crystal; space group; system; method; atomic volume [Å³ per atom]; experimental value
Co2FeSi; Fm-3m; -2.4% uniaxial strain along [001]; r2SCAN; 11; -
zirconium vanadium carbide Zr2VC3; #164; -; PBEsol; 11; -
CsInW2O8; P-3m1; -; PBE0; 21; -
LaIr2B2C; #139; -; r2SCAN; 13; -
FrLuSe2; R-3m; -; r²SCAN+D3(BJ)-ATM; 32; -
argentous oxide; #74; -; r2SCAN; 16; Ag2O (Pn-3m): volume 17.50 Å³/atom (diffraction)
silver aluminum diselenide; #156; -1% biaxial strain in the (0001) plane; LDA; 20; unstrained AgAlSe2 (I-42d): volume 23.83 Å³/atom (diffraction)
lanthanum nickel phosphide LaNi2P2; #139; at 7.5 GPa; optB88-vdW; 15; LaNi2P2 (I4/mmm) at ambient pressure: volume 15.47 Å³/atom (diffraction)
Cd4SSeTe2; #156; -; PBEsol; 30; -
Zr2AgAl intermetallic; #139; -; r2SCAN; 20; -
WTeCl4; #2; -; PET-OMAD-S+D3(BJ) (machine-learned potential); 24; -
sodium indium phosphide Na3InP2; #72; -; r2SCAN; 25; Na3InP2 (P21/c): volume 22.15 Å³/atom (diffraction)